Crystal  Symmetry  Case  Theory  Remark  Result  experimental value
Co2AgPd  P2/m  +1% uniaxial strain along [001]  DFT (PBEsol)  -  unit cell dimension a 4.582 Å; cell parameter along the b axis 2.644 Å; length of lattice vector c 4.650 Å; volumetric mass density 10.42 g cm⁻³; average distance from each atom to its closest neighbor 2.644 Å; min. Ag–1NN distance 2.644 Å  -
nickel monosilicide  F-43m  at 12 GPa  RPBE  -  electronic density of states near the Fermi level (within about 0.2 eV) 0.457 states/eV per atom; mean Fermi velocity ⟨vF⟩ 8.794 10⁵ m/s  -
monoclinic HfO2  P21/c  -2% uniaxial strain along [001]  DFT (PBEsol)  -  atomic volume 11.1 Å3/atom  unstrained HfO2 (P21/c): volume 11.53 Å³/atom (diffraction)
CuAu-ordered GaAlN2  -  -  PW91  -  effective mass of electrons 0.25 mₑ  -
Ga3Al  I4/mmm  at 16 GPa  DFT (PBEsol)  -  electronic density of states near the Fermi level (within about 0.2 eV) 0.383 states/eV per atom  -
Ti3Pd  Pm-3m  -  DFT (PBEsol)  -  volumetric mass density 6.572 g cm⁻³; average distance from each atom to its closest neighbor 2.816 Å; unit cell dimension a 3.983 Å; Pd-site bond length averaged over the 12 nearest neighbours 2.816 Å  -
CuSn2ZnO4  P4mm  at 8 GPa  rVV10  -  calculated bandgap energy 0.00 eV  -
VReIrPt  Pmm2  -1.5% biaxial strain in the (001) plane  DFT (PBE)  -  electronic density of states near the Fermi level (within about 0.2 eV) 0.571 states/eV per atom; mean Fermi velocity ⟨vF⟩ 4.348 10⁵ m/s; energy difference ΔE with respect to the unstrained lattice 14.04 meV atom⁻¹; average in-plane normal stress (+ tensile, − compressive) -10.48 GPa  -
MnFePtNi  Pmmm  -  DFT (PBE)  -  unit cell dimension a 3.659 Å; cell parameter along the b axis 3.776 Å; length of lattice vector c 3.794 Å; volumetric mass density 11.55 g cm⁻³; average distance from each atom to its closest neighbor 2.629 Å  -
MoReS2Se2  P-6m2  +3.6% biaxial strain in the (0001) plane  PBE+D3(BJ)  -  atomic volume 18.7 Å3/atom  -
PbSrHf2O6  Pmm2  -  DFT (PBE)  -  GH 60.04 GPa; aggregate Young's modulus Y (VRH) 157.1 GPa; VRH Poisson's ratio 0.308; aggregate compressional wave velocity VP 5.034 km s⁻¹; isotropic aggregate VS 2.651 km s⁻¹  -
Mo2S3Te  P3m1  -  r²SCAN+rVV10  -  calculated bandgap energy 0.28 eV  -
BaY2Zr  P-6m2  -0.5% uniaxial strain along [1-100]  DFT (PBEsol)  -  calculated bandgap energy 0.00 eV  -
HfZr3O8  Amm2  +1.5% biaxial strain in the (001) plane, other dimensions held  DFT (PBE)  -  average distance from each atom to its closest neighbor 2.087 Å; min. Hf–1NN distance 2.077 Å; maximum distance from Hf to its first-shell neighbors 2.080 Å  -
MoCrC2  P63/mmc  -  PET-OMat-S (machine-learned potential)  -  atomic volume 9.4 Å3/atom  -
wurtzite magnesium telluride  -  at 3 GPa  PBE+D3(BJ)  -  atomic volume 30.8 Å3/atom  MgTe (P63mc) at ambient pressure: volume 33.00 Å³/atom (diffraction)
Fe2OS  R-3m  on the lattice of Co2OS  SCAN  -  total magnetic moment per atom 0.00 Bohr magnetons per atom  -
Hf5SiN8  R-3m  at 15 GPa  MACE-MPA-0 (machine-learned potential)  -  atomic volume 11.6 Å3/atom  -
LiCo2S2O2  Cm  +2.4% biaxial strain in the (001) plane  LAK  doubtful  electronic density of states near the Fermi level (within about 0.4 eV) 0.478 states/eV per atom  -
Ti2RuFeO6  R3  -1.5% uniaxial strain along [11-20]  PET-MAD-S 1.6 (machine-learned potential)  -  atomic volume 9.8 Å3/atom  -
GeSe2  P63/mmc  -  rev-vdW-DF2  -  volumetric mass density 5.804 g cm⁻³; average distance from each atom to its closest neighbor 2.709 Å; unit cell dimension a 3.708 Å; length of lattice vector c 11.08 Å; minimum nearest-neighbour distance for Ge 2.709 Å  GeSe2 (amorphous): density 4.16 g/cm³ (293 K)
PbZrSe3  R3m  -  rev-vdW-DF2  -  atomic volume 27.2 Å3/atom  -
TiCo  Pm-3m  -  DFT (PBE)  not the ground state; doubtful  spin polarization ratio near the Fermi energy 45.99 %  -
Pb2TiMnO6  P4/mmm  -  SevenNet-l3i5 (machine-learned potential)  -  GH 78.41 GPa; aggregate Young's modulus Y (VRH) 201.2 GPa; c11 235.5 GPa; c12 107.7 GPa; c13 104.7 GPa; c33 291.0 GPa  -